Calculated properties

compound	symmetry	case	functional	result	measured
CaO8P2Ti	C2/m	(100)-plane biaxial strain: +3.6%	DFT-r2SCAN	theoretical smallest direct gap 2.734 eV	-
Cs3Na6SbAs2O12	I222	+4.5% shear strain between [010] and [001]	DFT-PBEsol	theoretical smallest direct gap 2.862 eV	-
Li2MgSiTe4	I-42m	-	DFT-HSE06	theoretical smallest direct gap 2.285 eV; median energy of optical transitions 5.993 eV	-
Zr3Si2GeN8	Cm	at 10 GPa	DD-r²SCANH	theoretical smallest direct gap 1.674 eV	-
h-boron nitride	-	-1.2% [1-100] uniaxial strain	GW (G₀W₀@PBE)	theoretical smallest direct gap 5.171 eV	BN (hexagonal (h-BN), P63/mmc): smallest direct gap = 6.4 eV (film, 300 K, photocurrent spectroscopy)
F5GaGe	C2/c	lattice fixed to that of SnGaF5	DFT-HSE06	theoretical smallest direct gap 5.524 eV; median energy of optical transitions 10.27 eV	-
ClGaH4Na2O4	P4/nmm	-	GW (G₀W₀@r²SCAN)	theoretical smallest direct gap 7.332 eV	-
C4O2Se4	P2_1/c	pressure: 6 GPa	r²SCAN+D3(BJ)-ATM	theoretical smallest direct gap 2.216 eV	-
Ta2Se5	Pmmn	-	MGGAC	theoretical smallest direct gap 1.341 eV	-
monoclinic yttrium(III) oxide	C2/m	pressure: 20 GPa	DD-RSH-CAM	theoretical smallest direct gap 7.329 eV; median energy of optical transitions 12.80 eV	Y2O3 (cubic, Ia-3) at ambient pressure: band gap = 5.6 eV
Bi2ClS4Sc	C2/m	pressure: 1.5 GPa	DFT-r2SCAN	theoretical smallest direct gap 2.405 eV	-
C10H9N3	P-1	pressure: 0.5 GPa	DD-RSH-CAM	theoretical smallest direct gap 5.192 eV	-
AlAsSeZn	R3m	-	DFT-HSE06	theoretical smallest direct gap 2.444 eV	-
CO2-III	Cmce	-	evGW@r²SCAN	theoretical smallest direct gap 12.15 eV	-
KNaPRb	P6_3mc	-	sX-LDA	theoretical smallest direct gap 0.447 eV	-
AsCsK2O4	I-42m	+1% [110] uniaxial strain	DFT-r2SCAN	theoretical smallest direct gap 4.206 eV	-